Computed values

| Compound | Space group | Case | Theory | Remark | Result | observed |
|---|---|---|---|---|---|---|
| Fr2AsOF5 | I4mm | at 1.5 GPa | r²SCAN | doubtful | hole conductivity effective mass (directional harmonic mean) 2.312 m0 | - |
| F2I2Rb2Sr | #139 | - | PBEsol+D3 | - | formation energy -2.80 eV per atom | - |
| A15 Ti3Ir | Pm-3n | - | GGA-PBEsol | - | cell volume per atom 15.2 Å3/atom | volume 15.64 Å³/atom (diffraction) |
| Te2V5 | #139 | - | vdW-DF3-opt1 | - | cell volume per atom 17.2 Å3/atom | - |
| HfTiN2H2 | P4mm | - | r²SCAN | - | electronic density of states near the Fermi level (within about 0.2 eV) 0.069 states/eV per atom | - |
| As2CaLaPd2 | #164 | (0001) plane strained biaxially by -2.25%, remaining dimensions unchanged | SevenNet-l3i5 (machine-learned potential) | - | E(ε) − E(0) 16.89 meV atom⁻¹; mean biaxial stress (tension positive) -5.725 GPa | - |
| ScSe3 | #63 | - | r2SCAN+D3(BJ) | - | cell volume per atom 21.0 Å3/atom | - |
| FePt | #166 | - | r²SCAN | - | C12 146.3 GPa; C13 141.6 GPa; C33 389.4 GPa; C44 64.13 GPa; highest spin magnetic moment among all atomic sites 3.140 μB; isotropic Poisson ratio (VRH) 0.329 | FePt (P4/mmm): ordered moment 2.8 μB (for Fe), Poisson's ratio 0.31 (293 K, electromagnetic acoustic resonance) |
| CoFeTaTi | #216 | (001) biaxial strain, ε = -1% | LDA | doubtful | MAE per atom (> 0 for easy axis) -0.029 meV atom⁻¹; magnetocrystalline anisotropy energy density (positive for an easy axis) -0.364 MJ/m³; atomic orbital magnetic moment (most magnetic element) 0.041 μB; E(ε) − E(0) 1.378 meV atom⁻¹; mean biaxial stress (tension positive) -1.255 GPa | - |
| Heusler Co2GaTi | - | - | HSE12s | doubtful | total magnetic moment per atom 0.67 μB per atom | saturation moment per atom 0.1875 μB |
| ordered Cu3VS2Te0.5Se1.5 | #8 | (001) plane strained biaxially by +1%, remaining dimensions unchanged | GGA-PBEsol | - | theoretical bandgap 0.73 eV | - |
| NbTa8V5 | #6 | - | r²SCAN | - | shortest Nb nearest-neighbour distance 2.726 angstrom; maximum first-shell bond length around niobium 2.847 angstrom | - |
| Al2CoCrRh4 | #123 | - | GGA-PBEsol | - | electronic density of states near the Fermi level (within about 0.2 eV) 1.070 states/eV per atom; near-E_F spin polarization -10.37 %; highest spin magnetic moment among all atomic sites 2.383 μB; MAE per atom (> 0 for easy axis) -0.074 meV atom⁻¹; magnetocrystalline anisotropy energy density (positive for an easy axis) -0.906 MJ/m³; atomic orbital magnetic moment (most magnetic element) 0.008 μB | - |
| AlGa4NP4 | #1 | (001) plane strained biaxially by -2.4%, remaining dimensions unchanged | HSE | - | theoretical minimum direct band gap 2.468 eV; E(ε) − E(0) 17.05 meV atom⁻¹; mean biaxial stress (tension positive) -6.539 GPa | - |
| Al3As2Sb | #164 | - | PET-OMAD-S (machine-learned potential) | - | C44 40.34 GPa; isotropic Poisson ratio (VRH) 0.292; polycrystalline longitudinal sound velocity 4.911 km/s; aggregate shear-wave velocity V_S 2.663 km/s; Debye temperature derived from elastic moduli 328.0 K | - |
| Cs3Nb2S11 | C2/c | - | PET-OMAD-S (machine-learned potential) | - | arithmetic mean of the Voigt and Reuss shear moduli 4.71 GPa; aggregate Young's modulus Y (VRH) 12.16 GPa; isotropic Poisson ratio (VRH) 0.292; polycrystalline longitudinal sound velocity 2.214 km/s; aggregate shear-wave velocity V_S 1.201 km/s; Debye temperature derived from elastic moduli 128.7 K | - |